tetragonal perovskite BaTiO3, +1% uniaxial strain along [100] | rigid-ion Morse (force field) (remark: doubtful) | cell volume per atom 13 Å³ per atom [experimental value: unstrained BaTiO3 (P4mm): volume 12.85 Å³/atom (diffraction)]
BiSbS3 [R3m, rhombohedral], -1.5% uniaxial strain along [1-100] | MACE-MPA-0+D3(BJ) (machine-learned potential) | energy relative to the unstrained structure 0.849 meV per atom | uniaxial stress (tension positive) -0.725 GPa
cubic CsSnBr3, -1% uniaxial strain along [110] | GLLB-SC | harmonic average of the effective mass of holes over crystal directions 0.104 m_e
aluminum indium gallium oxide (AlInGa2O6) [P-3m1, trigonal] | PBEsol | bulk modulus B 198 GPa
Sr2NbZrS2O4 [I4/m, tetragonal] | AM05 | density of states at the Fermi level 0.195 states/eV per atom
iron zirconium silicide (Fe2ZrSi2) [I4/mmm, tetragonal] | PBE | cell volume per atom 14 Å³ per atom
Cd6SeSTe4 [P3, trigonal] | PBE | effective mass of electrons 0.06 m_e
erbium niobium oxide (ErNbO4) [I-4m2, tetragonal] | SevenNet-l3i5 (machine-learned potential) | cell volume per atom 15 Å³ per atom
Mg3SSe2 [Imm2] | LDA (remark: doubtful; without LO-TO splitting) | ω_max(Γ) 342 cm^-1
potassium lanthanum zirconium oxide (KLaZr2O6) [Pmm2, orthorhombic] | PBEsol | E_form -3.3 eV per atom
tin silicide (SnSi3) [P-4m2, tetragonal], +1% biaxial strain in the (110) plane | PBEsol | energy relative to the unstrained structure 1.809 meV per atom | mean biaxial stress (tension positive) 1.253 GPa
MgAg6Zn [P4/mmm] | LDA | cell volume per atom 16 Å³ per atom
fcc Fe [Fm-3m] | MACE-MPA-0 (machine-learned potential) (remark: not the ground state) | cell volume per atom 10 Å³ per atom [experimental value: volume 11.89 Å³/atom (diffraction)]
sodium potassium hydride (NaK3H4) [Pmmm, orthorhombic] | PBE | cell volume per atom 21 Å³ per atom
tantalum tungsten molybdenum nitride (TaWMoN3) [R3, rhombohedral], +4.5% biaxial strain in the (0001) plane, other dimensions held | PBEsol (remark: doubtful: the average over energy may be far from the value at the Fermi level itself, and can even change the other way) | DOS within ~0.2 eV of EF 0.546 states/eV per atom
Ti3TaSi4 [Pmmm], -3.6% uniaxial strain along [001] | PBEsol | longest Ta bond length in the first coordination shell 2.853 Å | average transverse strain 1.695 %
cobalt boride (CoB) [P63/mmc, hexagonal] | LAK | computed bandgap 0.0 eV [experimental value: CoB (Pnma): band gap 0 eV (a metal, no gap)]
lithium ruthenium nitride (LiRuN) [P63mc, hexagonal] | PBEsol | cell volume per atom 12 Å³ per atom
anatase-type ZrO2, +3% biaxial strain in the (001) plane | GW (G0W0 from PBE) | computed bandgap 5.2 eV [experimental value: unstrained ZrO2 (phase not stated): band gap 5.68 eV]
Mg8S4Se3Te [P3m1, trigonal], +1.5% biaxial strain in the (0001) plane | PBE | computed direct gap Eg,dir 1.368 eV
tantalum tungsten carbide (TaWC2) [R-3m, rhombohedral], +2.4% uniaxial strain along [1-100] | PBE (remark: doubtful: the k-mesh, or the interpolation on it, may be too coarse) | DOS within ~0.2 eV of EF 0.394 states/eV per atom
Sn2GeSiO8 [C2, monoclinic], +1.5% uniaxial strain along [100] | MACE-MPA-0 (machine-learned potential) | energy relative to the unstrained structure 0.321 meV per atom | uniaxial stress (tension positive) 0.385 GPa
scandium hafnium oxide (Sc2HfO5) [Cmc21, orthorhombic], -3.6% uniaxial strain along [100] | PBEsol | a 3.790 Å | unit-cell edge length b 10.51 Å | c 10.50 Å | density ρ 5.536 g cm⁻³ | mean nearest-neighbor separation 2.016 Å | shortest bond length from O to its first coordination sphere 1.984 Å
Nb-Ti-Al compound NbTiAl10 [P312, trigonal] | r2SCAN (remark: doubtful) | DOS within ~0.4 eV of EF 0.586 states/eV per atom